Simulation summary

formula, space group, system, theory, remark, result, experiment
Pb3Sn2ZnTe6, P4mm, -, LDA, doubtful: it includes the strain energy of another functional's geometry, heat of formation -0.2 eV per atom, -
Zn6S5Se, P3m1, -, AM05, -, direction-averaged hole mass m_h (harmonic mean) 0.416 mₑ, -
CoPtNi6, Fm-3m, -, r²SCAN, doubtful: it includes the strain energy of another functional's geometry, heat of formation 0.0 eV per atom, -
LaYCo4P4, C2/m, +2% biaxial strain in the (001) plane, GGA-PBE, -, longest Co–neighbour distance in the first coordination sphere 2.292 Å; ε_⊥ (normal to the (001) plane) -0.890 %, -
TiS2, P-3m1, +1.5% biaxial strain in the (0001) plane, PBE+D3(BJ), -, V/N 18 Å³/atom, unstrained TiS2 (P-3m1): volume = 19.14 Å³/atom (diffraction)
A15 Mo3Ir, -, -, r²SCAN, -, electronic density of states near the Fermi level (within about 0.2 eV) 1.074 states/eV per atom, -
CrVAs2, P-3m1, -, GGA-PBEsol, -, V/N 15 Å³/atom, -
AgBiO2, Pmc2_1, -1% biaxial strain in the (001) plane, PBE+D3, -, calculated electronic band gap 0.7 eV, -
Al5BP6, Cm, on the lattice of Ga5BP6, GGA-PBEsol, -, mean nearest-neighbour (NN) spacing 2.187 Å; average nearest-neighbor distance at the 4-coordinate Al site 2.350 Å, -
GaS, -, "sheet, +2.4% biaxial strain in its plane", GGA-PBE, without LO-TO splitting, highest-frequency Γ mode without LO–TO splitting 341 cm⁻¹, -
WCr3O8, Pm, -, revPBE, -, magnetization M 0.6 μB/atom, -
antifluorite Mg2Ge, -, -, GGA-PBEsol, -, Hill shear modulus 43.92 GPa; polycrystalline Young's modulus (Hill) 103.0 GPa; elastic constant C11 112.3 GPa; elastic constant C12 22.62 GPa; elastic constant C44 43.31 GPa; ν (Hill average) 0.173, "shear modulus = 46.8 GPa (Voigt average from measured stiffnesses), C11 = 117.9 GPa, C12 = 23 GPa (sound velocities), C44 = 46.5 GPa"
ordered Sn0.5Si0.5O2, Cmmm, -1.5% biaxial strain in the (010) plane, GW (G0W0@LDA), -, "calculated direct gap E_g,dir 4.759 eV", -
Ta5CO4, R-3m, at 3 GPa, GGA-PBE, -, V/N 11 Å³/atom, -
TiSiO4, P-3m1, at 6 GPa, GGA-PBE, -, V/N 20 Å³/atom, -
ordered TiS1.25Se0.75, P3m1, P3m1 order with 25% unlike pairs, GFN1-xTB (tight binding), doubtful: it relaxed to a cell whose proportions differ from the given one's by over 8%, electronic density of states near the Fermi level (within about 0.4 eV) 0.820 states/eV per atom, -
Pb2P2O7, P21/c, +3% biaxial strain in the (001) plane, GGA-PBEsol, doubtful, electron effective mass m* 0.93 mₑ, -
AgYO2, R-3m, -, GGA-PBEsol, doubtful: the cell is unstable against strain in DFT, elastic constant C11 240.8 GPa; elastic constant C12 105.5 GPa; elastic constant C13 80.69 GPa; elastic constant C33 125.1 GPa; elastic constant C44 2.83 GPa, -
AuGaBr4, Cmmm, -, PBE+D3(BJ), -, electronic density of states near the Fermi level (within about 0.2 eV) 0.189 states/eV per atom, -
RuMo2Si6, P-3m1, -, r²SCAN, -, electronic density of states near the Fermi level (within about 0.2 eV) 0.516 states/eV per atom, -
Cs2Pb2Cl3Br3, Cm, -1.6% biaxial strain in the (100) plane, LDA, -, longest Cl–neighbour distance in the first coordination sphere 2.850 Å; ε_⊥ (normal to the (100) plane) 1.778 %, -
PdSe2, Pbca, -, optB88-vdW, doubtful: the cell's symmetry or starting geometry may have kept it from a lower structure, heat of formation -0.2 eV per atom, -
CoPt2Ni3Si6, P4mm, -, SevenNet-l3i5 (machine-learned potential), -, lowest optical phonon frequency at Γ (imaginary shown as negative) 54.71 cm⁻¹, -
VRuSi, F-43m, -, SCAN, doubtful: it includes the strain energy of another functional's geometry, heat of formation -0.4 eV per atom, -
cubic RuSe2, -, -, GGA-PBEsol, -, V/N 17 Å³/atom, volume = 17.42 Å³/atom (diffraction)
HfZrSeS3O2, -, "sheet, +2% biaxial strain in its plane", GLLB-SC, -, "calculated direct gap E_g,dir 2.838 eV", -
SnZnGe2N4, Cm, -, GGA-PBE, -, calculated electronic band gap 0.2 eV, -
Ag6MnV2F18, P-1, -, PBE+U, -, maximum local spin moment 3.060 μ_B, -
Ba2CaWS6, I4/m, +1% biaxial strain in the (100) plane, HSE06@PBE, -, "calculated direct gap E_g,dir 1.326 eV", -
CdAl2SnO6, P-3m1, +1.5% biaxial strain in the (0001) plane, PBE0, -, calculated electronic band gap 1.0 eV, -
NbP, P63/mmc, -, PET-OMAD-S (machine-learned potential), -, Hill shear modulus 104.3 GPa; polycrystalline Young's modulus (Hill) 262.0 GPa; elastic constant C11 237.6 GPa; elastic constant C12 113.7 GPa; elastic constant C13 149.3 GPa; elastic constant C33 361.3 GPa, -
BaSrTi2O6, P4/mmm, +1.5% biaxial strain in the (001) plane, LDA, -, a 5.612 Å; c 3.868 Å; density ρ 5.680 g/cc; mean nearest-neighbour (NN) spacing 2.121 Å; minimum distance from Sr to its nearest neighbors 2.746 Å; longest Sr–neighbour distance in the first coordination sphere 2.806 Å, -